Simulation summary

We ran r²SCAN on Li2CaH4 (Cm) and found that its D_calc is 1.31 g/cc.
We ran r²SCAN on Cu3(OH)2F4 (P21/c) and found that its atomic volume is 10 Å^3/atom. Experimentally, it has a volume of 10.08 Å³/atom (diffraction).
We ran r2SCAN+rVV10 on Ag3FeCl6 (R3, rhombohedral) and found that its atomic volume is 22 Å^3/atom.
When Ta8W3Re5Se2 (P4mm, tetragonal) is calculated with r2SCAN+rVV10, the D_calc is 16.79 g/cc, the decomposition energy ΔE_d (compound minus competing phases) is 96 meV atom⁻¹, the cohesive energy E_c is 8.01 eV atom⁻¹ and the density of states at the Fermi level is 0.48 per eV per atom.
We ran HSE on antifluorite Na2S (Fm-3m, cubic) and found that its theoretical smallest direct band-gap energy E_g,dir is 3.57 eV.
We ran r²SCAN on LaLuS3 (Cmcm, orthorhombic) and found that its shear modulus is 39 GPa and its Young's modulus is 101 GPa.
We ran GGA-PBE on Na2SnO3 (C2/m, monoclinic) and found that its net spin moment is 0.0 μB per atom.
When U2Ir2Ge3Sb (Immm, orthorhombic) is calculated with GGA-PBE, the largest atom-resolved magnetic moment is 2.39 μ_B, the saturation magnetisation μ_0M_s is 0.13 T, the spin polarization ratio at the Fermi energy (absolute value) is 45 % and the FM stabilisation energy against the most favourable competing order is -12 meV per magnetic atom.
When LiLuOF2 (Cmcm) is calculated with r²SCAN, the theoretical bandgap energy is 5.4 eV.
When CsRbSr2F6 (R32, rhombohedral) is calculated with r²SCAN, the E_f is -3.7 eV atom⁻¹.
When CaBiO2I (P2_1/m, monoclinic) is calculated with r2SCAN+rVV10, the atomic volume is 23 Å^3/atom.
We ran r²SCAN on Pr5Pt3Au (P63/mcm) (remark: 4f moments left out) and found that its net spin moment is 0.0 μB per atom.
We ran r²SCAN on Mo2CH (R-3m, rhombohedral) and found that its atomic volume is 9 Å^3/atom.
When NiCoO3 (R-3m) (double counting: following, kelvin: 600) is calculated with PBEsol+DMFT at 600 K, paramagnetic, the energy gap from paramagnetic DMFT is 0.3 eV, the largest persistent on-site moment along one axis in the paramagnetic DMFT solution is 1.9 μ_B and the maximum instantaneous local moment along a single axis (DMFT) is 1.90 μ_B.
We ran r2SCAN+rVV10 on cubic BaCl2 (Fm-3m, cubic) and found that its net spin moment is 0.0 μB per atom.
When CsMnVBr6 (P3m1) is calculated with r2SCAN+U+rVV10, the atomic volume is 34 Å^3/atom.
We ran r²SCAN on Cu2VO4 (I41/amd) (remark: the magnetic order is undecided) and found that its net spin moment is 0.0 μB per atom.
When CsMgScSe3 (Cmcm, orthorhombic) is calculated with HSE, the theoretical smallest direct band-gap energy E_g,dir is 2.96 eV.
When Cs6Fe4O9 (C2, monoclinic) is calculated with r²SCAN, the net spin moment is 0.0 μB per atom.
When RbCuCl3 (P4/mbm, tetragonal) is calculated with r²SCAN, the net spin moment is 0.0 μB per atom.
We ran GGA-PBE on Pb3OF4 (C2, monoclinic) and found that its E_f is -2.0 eV atom⁻¹.
We ran r2SCAN+rVV10 on CsMnI3 (Pm-3m, cubic) and found that its net spin moment is 0.0 μB per atom.
We ran r²SCAN on Ti3Ni3ZnSi2 (P-62m, hexagonal) and found that its E_f is -0.6 eV atom⁻¹.
We ran r2SCAN+rVV10 on Cs2LiCrCl6 (P-3m1, trigonal) and found that its atomic volume is 26 Å^3/atom.